* GaB4N3Sb2 [R3m]: PET-MAD-S 1.6 (machine-learned potential) average volume per atom 12.1 Å³ per atom
* V₆CoCu [#187]: PBE average volume per atom 13.0 Å³ per atom
* TaW₇N₈ [#42]: PET-OMat-S (machine-learned potential) average volume per atom 10.4 Å³ per atom
* stannic sulfide [#205]: PBE average volume per atom 21.8 Å³ per atom
* InGaPSb [#160], -0.75% biaxial strain in the (0001) plane: MACE-MPA-0 (machine-learned potential) average volume per atom 27.7 Å³ per atom
* open-framework Si (Si24) [Cmcm]: modified Tersoff (force field) average volume per atom 21.9 Å³ per atom [expt.: Si (Fd-3m): volume = 20.02 Å³/atom (300 K, diffraction)]
* Sr2HfSnO6 [P4/mmm]: LDA average volume per atom 13.2 Å³ per atom
* MoReSn₂S₈ [#25], -0.5% uniaxial strain along [001]: rev-vdW-DF2 average volume per atom 20.7 Å³ per atom
* thortveitite-type In2Ge2O7 [C2/m]: PET-OMat-S (machine-learned potential) average volume per atom 13.5 Å³ per atom [expt.: volume = 12.73 Å³/atom (300 K, diffraction)]
* LaAgO₂ [#166], at 2.5 GPa: LDA average volume per atom 18.3 Å³ per atom
* zinc-blende GaP [F-43m]: PBE+D3 average volume per atom 20.9 Å³ per atom [expt.: volume = 20.24 Å³/atom (diffraction)]
* θ-aluminum(III) oxide, +0.5% uniaxial strain along [010]: PBEsol average volume per atom 9.5 Å³ per atom [expt.: unstrained Al2O3 (C2/m): volume = 9.37 Å³/atom (diffraction)]
* InGa₂AlAs₄ [#8]: SevenNet-0 (machine-learned potential) average volume per atom 25.2 Å³ per atom
* Ga₂AlN₃ [#9], -2% biaxial strain in the (001) plane: PBE average volume per atom 11.0 Å³ per atom
* CrNbN₂ [#123], spins ferromagnetic: LDA average volume per atom 9.4 Å³ per atom
* Sc₃BN₄ [#12]: PET-OMat-S (machine-learned potential) average volume per atom 10.4 Å³ per atom
* WZrS₄ [#187]: PBE+D3(BJ) average volume per atom 19.3 Å³ per atom
* FeCo₂Ni [#123], -1% biaxial strain in the (100) plane: EAM (force field) average volume per atom 11.1 Å³ per atom
* TaNbO₅ [#12], at 4 GPa: r²SCAN average volume per atom 13.6 Å³ per atom
* LiYHfZrO₆ [#82]: RPBE average volume per atom 13.3 Å³ per atom
* α-quartz-type ferric orthophosphate [#152]: PBEsol (remark: not the ground state) average volume per atom 14.2 Å³ per atom [expt.: volume = 13.66 Å³/atom (293 K, diffraction)]
* As2O3 [P-3m1]: r²SCAN average volume per atom 11.6 Å³ per atom [expt.: As2O3 (P21/c): volume = 15.30 Å³/atom (diffraction)]
* InAlCO [#186]: r²SCAN average volume per atom 12.3 Å³ per atom
* SnSi₃O₈ [#5], +3% biaxial strain in the (001) plane: rigid-ion Morse (force field) average volume per atom 15.9 Å³ per atom